PBEsol run on MgCdZn2S4 (P-42m) finished: direction-averaged hole mass mh (harmonic mean) = 0.421 m₀, G_VRH = 24.20 GPa, VRH Young's modulus = 64.92 GPa, stiffness matrix element C11 = 85.03 GPa, stiffness matrix element C12 = 58.12 GPa
PET-OMat-S+D3(BJ) (machine-learned potential) run on rhombohedral Al7As4Sb3 (R3m, rhombohedral) finished: mean atomic volume = 25.4 Å³/atom
PET-OMat-S (machine-learned potential) run on NaGeSb (P63mc), +2% biaxial strain in the (0001) plane finished: strain energy = 4.703 meV per atom, mean biaxial stress (tension positive) = 1.279 GPa
r2SCAN+rVV10 run on monoclinic Nb4Se3S5 (Cm, monoclinic) finished: electronic density of states near the Fermi level (within about 0.4 eV) = 0.519 states/eV per atom, formation energy referenced to the P-3m1 phases of NbSe2 and NbS2 = -0.012 meV per atom
PBEsol run on orthorhombic Ti2Cr (Cmcm, orthorhombic), under uniaxial strain of -2.4% in the [010] direction (remark: without LO-TO splitting) finished: highest optical phonon frequency at Γ = 279 cm⁻¹
r2SCAN run on cubic NiCuGaAl (F-43m, cubic) finished: ρ(300 K) = 6.9 uOhm cm
r2SCAN run on tetragonal silver thioaluminate (P-4m2, tetragonal) finished: mean atomic volume = 21.1 Å³/atom; vs experiment: AgAlS2 (P3m1): volume = 18.14 Å³/atom (diffraction)
PBEsol run on Ti2NiPtGe2 (P-4m2) finished: G_VRH = 75.43 GPa, VRH Young's modulus = 196.0 GPa, highest Gamma-point phonon wavenumber of the calculated cell = 306.5 cm⁻¹, formation energy referenced to the F-43m phases of TiPtGe and TiNiGe = 20.17 meV per atom, isotropic Poisson ratio (VRH) = 0.299, isotropic aggregate VP = 5.539 km/s
MACE-MPA-0+D3(BJ) (machine-learned potential) run on rhombohedral TlGaSSe (R3m, rhombohedral) (remark: without LO-TO splitting) finished: highest optical phonon frequency at Γ = 291 cm⁻¹
r2SCAN+SOC run on monoclinic CsK2TlCl4 (P2/m, monoclinic), +2.4% biaxial strain parallel to (001), zero out-of-plane strain finished: strain energy = 4.482 meV per atom, mean biaxial stress (tension positive) = 0.825 GPa
BEEF-vdW run on tetragonal Y2Sc2O (P4/mmm, tetragonal) finished: lowest zone-centre optic mode frequency (negative when imaginary) = 121.6 cm⁻¹
WC run on cubic WRu2Zn (Fm-3m, cubic), at 10 GPa finished: electronic density of states near the Fermi level (within about 0.2 eV) = 0.154 states/eV per atom, Fermi-surface average of vF = 5.316 10⁵ m/s